Computed values

With HSE, we obtain for a V_Mg^{0} center (site 1 of 2) in Mg2Pb2SnS5 [R3m] (30-atom supercell) a calculated largest energy gap near the Fermi level of 1.076 eV and a calculated energy separation between the highest filled and lowest empty states of 0.447 eV. Calculations on FrCoF3 [P6_3/mmc] with r2SCAN+rVV10 yield a calculated largest energy gap near the Fermi level of 0.728 eV and a calculated energy separation between the highest filled and lowest empty states of 0.728 eV. Calculations on a Rh_Si center in chalcopyrite cadmium silicon arsenide (on 1 of 8 sublattice sites) with HSE (remark: doubtful) yield a calculated largest energy gap near the Fermi level of 0.348 eV, a total spin moment per cell of 0.998 μB and a maximum spin magnetic moment on a single atom of 0.422 μB. Measurements on undoped CdSiAs2 (chalcopyrite, I-42d) find a band gap of 1.6 eV (298 K). With HSE, we obtain for a S_Cl center in CaYO2Cl [C2/m] (on 1 of 6 sublattice sites) a calculated largest energy gap near the Fermi level of 3.633 eV, a calculated energy separation between the highest filled and lowest empty states of 1.696 eV, a total spin moment per cell of 1 μB and a maximum spin magnetic moment on a single atom of 0.742 μB. With HSE, we obtain for Cd4Zn2Se5Te [Cm] a calculated largest energy gap near the Fermi level of 1.564 eV and a calculated energy separation between the highest filled and lowest empty states of 1.564 eV. With r²SCAN, we obtain for an In_Ga center (site 4 of 5) in Ga5AlNP5 [Pm] (on 1 of 10 sublattice sites) a calculated largest energy gap near the Fermi level of 0.538 eV and a calculated energy separation between the highest filled and lowest empty states of 0.538 eV. With evGW0@r2SCAN, we obtain for a S_Mg center in magnesium acetylide (MgC2) [P4_2/mnm] (on 1 of 16 sublattice sites) a calculated largest energy gap near the Fermi level of 3.510 eV and a calculated energy separation between the highest filled and lowest empty states of 3.510 eV. Calculations on an As_N center (site 1 of 2) in orthorhombic magnesium silicon nitride [Pna2_1] (on 1 of 16 sublattice sites) with HSE yield a calculated largest energy gap near the Fermi level of 4.094 eV and a calculated energy separation between the highest filled and lowest empty states of 4.094 eV. Measurements on undoped MgSiN2 (Pna21) find a band gap of 5.6 eV (X-ray emission and absorption). With HISS, we obtain for a Sc_Sr center in strontium tungstate (SrWO4) [C2/c] (on 1 of 4 sublattice sites) a calculated largest energy gap near the Fermi level of 3.598 eV, a calculated energy separation between the highest filled and lowest empty states of 1.910 eV and a total spin moment per cell of 1 μB. With GW (G0W0 from r2SCAN), we obtain for Rb2Cd2OSe2 [C2/m] a calculated largest energy gap near the Fermi level of 2.341 eV and a calculated energy separation between the highest filled and lowest empty states of 2.341 eV. With r²SCAN, we obtain for Bi3InS6 [Cm] a calculated largest energy gap near the Fermi level of 1.201 eV and a calculated energy separation between the highest filled and lowest empty states of 1.201 eV. Calculations on substitutional vanadium on the Ge site in Tl2GeSe3 [P-1] (on 1 of 6 sublattice sites) with vdW-DF-C09 yield a calculated largest energy gap near the Fermi level of 0.582 eV and a calculated energy separation between the highest filled and lowest empty states of 0.582 eV. When undoped Tl2GeSe3 (triclinic, P-1) is measured, the band gap is 1.7 eV. Calculations on a neutral N interstitial in Ga3AlN3P [Pm] (32-atom cell) with HSE (remark: doubtful) yield a calculated largest energy gap near the Fermi level of 0.452 eV. With r²SCAN, we obtain for Pb substituting for Ta in ZnTa2O6 [P42/mnm] (1 in 8) a calculated largest energy gap near the Fermi level of 2.717 eV and a calculated energy separation between the highest filled and lowest empty states of 0.000 eV. When undoped ZnTa2O6 (Pbcn) is measured, the band gap is 4.36 eV. Calculations on a N_O center (5-fold site) in alpha-sodium monouranate (6.25% N-doped) with r²SCAN yield a calculated largest energy gap near the Fermi level of 1.153 eV and a calculated energy separation between the highest filled and lowest empty states of 0.871 eV. Calculations on Sc3In3AlN7 [R3m] with vdW-DF3-opt2 yield a calculated largest energy gap near the Fermi level of 1.122 eV and a calculated energy separation between the highest filled and lowest empty states of 1.122 eV. With HSE03, we obtain for a Mn_Cu center in stannite-type CZTS (25% Mn-doped) (remark: doubtful: the moment doesn't fit the electron count, so bands are partly filled on this k-mesh) a calculated largest energy gap near the Fermi level of 0.514 eV, a calculated energy separation between the highest filled and lowest empty states of 0.000 eV, a total spin moment per cell of 4.75 μB and a maximum spin magnetic moment on a single atom of 4.405 μB. With HSE, we obtain for Ca4IrO6 [R-3c] a calculated largest energy gap near the Fermi level of 2.705 eV, a calculated energy separation between the highest filled and lowest empty states of 0.987 eV and a maximum spin magnetic moment on a single atom of 0.691 μB. Experimentally, it has an ordered moment of 0.42 μB (for Ir, 4 K, neutron powder diffraction). Calculations on Cd2In3AlO8 [R-3m] with GGA-PBEsol yield a calculated largest energy gap near the Fermi level of 1.178 eV and a calculated energy separation between the highest filled and lowest empty states of 1.178 eV. With PBE0, we obtain for an Au_Pb center in CsPbInCl6 [P312] (on 1 of 6 sublattice sites) (remark: doubtful) a calculated largest energy gap near the Fermi level of 2.641 eV. Calculations on a neutral In vacancy in CaInO2Cl [C2/m] (30-atom cell) with r²SCAN yield a calculated largest energy gap near the Fermi level of 2.300 eV and a calculated energy separation between the highest filled and lowest empty states of 0.462 eV. Calculations on Pt substituting for Nb in Nb2O5 [C2/m] (1 in 8) with HSE yield a calculated largest energy gap near the Fermi level of 2.140 eV, a calculated energy separation between the highest filled and lowest empty states of 2.140 eV, a total spin moment per cell of 1 μB and a maximum spin magnetic moment on a single atom of 0.479 μB. When Nb2O5 (phase not stated) is measured, the band gap is 3.4 eV (n-type). With PBE0@PBE, we obtain for rhombohedral potassium niobate a calculated largest energy gap near the Fermi level of 4.842 eV and a calculated energy separation between the highest filled and lowest empty states of 4.842 eV. Calculations on Ni2Mo3O8 [P6_3mc] with HSE yield a calculated largest energy gap near the Fermi level of 2.756 eV, a calculated energy separation between the highest filled and lowest empty states of 2.756 eV and a maximum spin magnetic moment on a single atom of 1.742 μB. In the lab, Ni2Mo3O8 (P63mc) shows a band gap of 1.7 eV (polar hexagonal A2Mo3O8 (kamiokite type), single crystal, optical transmittance) and an ordered moment of 1.1 μB (hexagonal, polar honeycomb M2Mo3O8 type, single crystal, for Ni, 2 K, single-crystal neutron diffraction).